Simulation summary

formula & symmetry & system & theory & result & experiment \\
\hline
Ba2CoWO6 & Fm-3m & - & r2SCAN meta-GGA & magnetisation 0.00 T; lead of parallel spins over the best other order -12 meV per magnetic atom & saturation moment per atom = 0.21 μB (in a saturating field, 1.6 K, pulsed-field magnetization) \\
Sb2Cl7F3 & C2 & - & HSE06 hybrid DFT & calculated band gap 3.15 eV & - \\
CuGa5Se4S4 & P-42m & - & r²SCAN+rVV10 & density 4.63 g/cm³; energy above competing phases 19 meV/atom; cohesive energy 3.73 eV/atom & - \\
Fe3Pd4 & C2/m & (001) surface & r2SCAN meta-GGA & surface energy 1.80 J/m2 & - \\